Simulation summary

* ordered Ba0.5Sr0.5O (P4/mmm): GW (G0W0 from LDA) calculated band gap 4.04 eV
* LiBiCl4, atomically thin sheet, biaxial in-plane strain ε = -1.5%: HSE06@PBE VBM depth below vacuum 8.19 eV
* Ga6AsSb5 (Cm): PBEsol mean atomic volume 27.6 Å3/atom
* zirconium dibromide, atomically thin sheet: r2SCAN unit-cell parameter a 3.491 Å, cell length b 6.484 Å, average nearest-neighbour interatomic distance 2.763 Å, z_max − z_min of the atomic positions 4.097 Å
* MnPtNi (P3m1): PBE (remark: not the ground state; doubtful: it includes the strain energy of another functional's geometry) ΔHf -0.02 eV per atom
* strontium hydride chloride (P4/nmm): RPBE (remark: without LO-TO splitting) highest Γ-point phonon frequency 903 cm-1
* ordered HgS0.25Se0.25Te0.5 (P3m1): PBE (remark: doubtful) ΔHf -0.13 eV per atom
* GaAl2P3 (P3m1), on the lattice of GaAl2As3: PBEsol static k value 12.6
* SnNiBr4, atomically thin sheet: HSE03 VBM depth below vacuum 6.06 eV
* tantalum pentoxide (I4/mmm), pressure: 5 GPa: LDA calculated band gap 1.57 eV; vs observed: Ta2O5 (Amm2) at ambient pressure: band gap = 4.0 eV (powder, diffuse reflectance)
* MoFeGa2Ge2 (P-4m2), uniaxially strained by -0.8% along [100]: LDA electronic DOS in a window of about ±0.2 eV centered on the Fermi energy 0.778 states/eV per atom, spin polarization near EF -12.38 %, largest atomic spin magnetic moment 1.465 μ_B, ΔE vs. the undeformed cell 0.203 meV/atom, applied uniaxial stress (σ > 0 for tension) -0.596 GPa
* niobium pentachloride (Cmcm): r2SCAN+D3(BJ)-ATM mean atomic volume 25.9 Å3/atom; vs observed: NbCl5 (C2/m): volume = 26.88 Å³/atom (diffraction)
* δ′-niobium nitride (P6_3/mmc): revPBE electronic DOS in a window of about ±0.2 eV centered on the Fermi energy 0.197 states/eV per atom, average Fermi velocity 4.759 10⁵ m/s
* ordered Ga0.75Al0.25As (Amm2), shear strain of +6.75% between the [100] and [010] directions: MACE-MPA-0 (machine-learned potential) ΔE vs. the undeformed cell 6.774 meV/atom, shear stress τ 1.343 GPa
* K2Sr8Si3S5 (Fmm2), pressure: 1.5 GPa: r2SCAN (remark: doubtful: the average over energy may be far from the value at the Fermi level itself, and can even change the other way) electronic DOS in a window of about ±0.4 eV centered on the Fermi energy 0.463 states/eV per atom
* ordered HgSe0.8Te0.2 (I-4m2): PBEsol ΔHf -0.18 eV per atom
* InVNbO6 (P4_2nm): PBE+U net spin moment 0.11 Bohr magnetons per atom
* Zn2Mn2N (Cmmm): PET-OMat-S (machine-learned potential) (remark: doubtful: it relaxed to a cell whose proportions differ from the given one's by over 8%) bulk elastic modulus 91 GPa
* Mn2NiNb2O8 (C2/c): PBE+U ΔHf -2.47 eV per atom
* Au8S (F-43m), pressure: 4 GPa: PBEsol electronic DOS in a window of about ±0.2 eV centered on the Fermi energy 0.136 states/eV per atom
* ordered Ba0.5Ca0.5TiO3 (I-42m): r2SCAN me* 1.22 m_e
* AgH4SbO4 (P2/m), in the AgH4AsO4 lattice: HSE06@PBE calculated band gap 2.38 eV
* HgAsSe2 (R-3m): PET-OMat-S (machine-learned potential) Hill-averaged shear modulus GH 11.88 GPa, Hill Young's modulus EH 33.14 GPa, elastic tensor component C11 82.81 GPa, elastic tensor component C12 38.57 GPa, elastic tensor component C13 39.52 GPa, elastic tensor component C33 72.50 GPa
* A15 trichromium silicide: r2SCAN ΔHf -0.15 eV per atom; vs observed: formation enthalpy = -30 kcal/mol, or -0.325 eV/atom (298 K)